DFT results

PX-phase PbTiO3 / GGA-PBE / lattice constant a: 12.68 Å / lattice constant c: 3.798 Å / density: 6.591 g/cm³ / mean distance to the nearest neighbour: 1.931 Å; vs observed: a = 12.385, c = 3.82 Å (293 K, synchrotron powder diffraction); PbTiO3 (P4mm): density = 7.9 g/cm³ (single crystal)
intermetallic Nb2MnFe (No. 123) / LDA / magnetic moment: 0.15 μB per atom
GeZn3O4 (No. 123), on the lattice of CdZn3O4 / GGA-PBEsol / density of states within about 0.2 eV of the Fermi level: 0.066 states/eV per atom
B82 Ni2In, at 8 GPa / BLYP / calculated band gap: 0.00 eV
KTi2CP (No. 99), -2.25% biaxial strain in the (110) plane, other dimensions held / GGA-PBE / calculated band gap: 0.00 eV
ordered Hf0.5Ti0.5 (No. 221) / GGA-PBEsol / volume: 18.9 Å³ per atom
intermetallic PtCu (No. 156) / GGA-PBE / volume: 14.1 Å³ per atom
tin zinc oxide Sn4ZnO5 (No. 166) / GGA-PBEsol / density: 7.118 g/cm³ / mean distance to the nearest neighbour: 2.413 Å / lattice constant a: 3.352 Å / lattice constant c: 44.61 Å / mean distance from the Sn site to its 6 nearest neighbours: 2.502 Å
niobium titanium tantalum oxide Nb2TiTaO8 (No. 8) / LDA / density of states within about 0.4 eV of the Fermi level: 0.234 states/eV per atom
cobalt tin sulfide Co3Sn2S2 (No. 166), -1% biaxial strain in the (0001) plane / HSE / largest spin moment on one atom: 0.499 μB; vs observed: unstrained Co3Sn2S2 (rhombohedral shandite-type kagome, R-3m): ordered moment = 0.269 μB (for Co, 2 K, neutron powder diffraction)
In2B2N3As (Cm), at 2.5 GPa / GGA-PBE / lattice constant a: 12.09 Å / lattice constant b: 3.332 Å / lattice constant c: 5.570 Å / density: 6.015 g/cm³ / mean distance to the nearest neighbour: 1.750 Å / shortest distance from As to its first shell of neighbours: 2.126 Å
ordered In0.5Al0.5N (No. 156) / HSE / calculated band gap: 1.97 eV; vs observed: In0.5Al0.5N (alloy, wurtzite, P63mc): optical gap = 2.56 eV (film, sputtered on sapphire, degenerate n-type 10^20-10^21 cm-3, Burstein-Moss shifted)
Mg6ZnO7 (R-3m), +2.4% biaxial strain in the (0001) plane / PET-MAD-S 1.6+D3(BJ) (machine-learned potential) / energy relative to the unstrained cell: 12.85 meV/atom / mean in-plane stress, positive in tension: 8.896 GPa
intermetallic Zr2AgNi (No. 123) / WC / density of states within about 0.2 eV of the Fermi level: 1.126 states/eV per atom / mean Fermi velocity: 3.830 10⁵ m/s
zirconium platinum nickel germanide ZrPt2NiGe4 (No. 6) / GGA-PBE / density of states within about 0.2 eV of the Fermi level: 0.504 states/eV per atom
lithium iron telluride Li2FeTe2 (No. 115), +1% biaxial strain in the (001) plane, other dimensions held / GGA-PBEsol (remark: not the ground state) / density of states within about 0.2 eV of the Fermi level: 0.885 states/eV per atom / spin polarisation near the Fermi level: -88.63 % / largest spin moment on one atom: 3.246 μB / energy relative to the unstrained cell: 0.746 meV/atom / mean in-plane stress, positive in tension: 0.580 GPa
scandium vanadium cobalt silicide Sc2VCo2Si3 (No. 63) / GGA-PBE / largest spin moment on one atom: 1.420 μB
Ga5InP4As2 (Cm) / revPBE+D3(BJ) / calculated smallest direct gap: 0.947 eV
Ti4Ru2CN (No. 164) / GGA-PBE / formation energy: -0.84 eV per atom
lead germanide Pb3Ge (No. 12) / GGA-PBEsol / density of states within about 0.2 eV of the Fermi level: 0.537 states/eV per atom
CdCr2S4 thiospinel, +2.25% biaxial strain in the (001) plane / GGA-PBE / electron effective mass: 0.25 electron masses
LaPbAlHfO6 (No. 216) / GGA-PBE / formation energy: -2.88 eV per atom
β-Pt2Si, +3% uniaxial strain along [1-100] / MACE-MPA-0 (machine-learned potential) / energy relative to the unstrained cell: 1.003 meV/atom / uniaxial stress, positive in tension: 1.232 GPa
CsCl-type AgLi (Pm-3m) / GGA-PBEsol / density: 6.268 g/cm³ / mean distance to the nearest neighbour: 2.703 Å / lattice constant a: 3.122 Å / mean distance from the Ag site to its 8 nearest neighbours: 2.703 Å; vs observed: density = 5.99 g/cm³ (CsCl type), a = 3.17 Å (β, cP2)
cobalt nickel silicide CoNi3Si4 (No. 6) / GGA-PBE / density of states within about 0.2 eV of the Fermi level: 0.266 states/eV per atom
calcium bismuth niobium oxide Ca2BiNbO6 (No. 25) / GGA-PBEsol / density: 4.861 g/cm³ / mean distance to the nearest neighbour: 2.043 Å / lattice constant a: 3.868 Å / lattice constant b: 7.771 Å / lattice constant c: 5.433 Å / mean distance from the Ca site to its 8 nearest neighbours: 2.697 Å
HfZrCN (No. 156) / PET-OMAD-S (machine-learned potential) / lowest optical phonon at the zone centre (negative if imaginary): 113.3 cm⁻¹
Ruddlesden–Popper Li2SrTa2O7 (No. 139), +2.4% biaxial strain in the (001) plane, other dimensions held / GGA-PBE / calculated band gap: 2.17 eV; vs observed: unstrained Li2SrTa2O7 (I4/mmm): band gap = 3.9 eV (powder, diffuse reflectance)
niobium silicide NbSi (No. 65) / revPBE / volume: 16.0 Å³ per atom
VMoSiN (No. 160), at 1.5 GPa / GGA-PBE / density of states within about 0.2 eV of the Fermi level: 0.713 states/eV per atom / mean Fermi velocity: 3.094 10⁵ m/s
HfZrN (Pm) / LDA / density of states within about 0.4 eV of the Fermi level: 0.485 states/eV per atom
3R-MoS2 (R3m) / GW (G0W0@PBE) / calculated smallest direct gap: 2.305 eV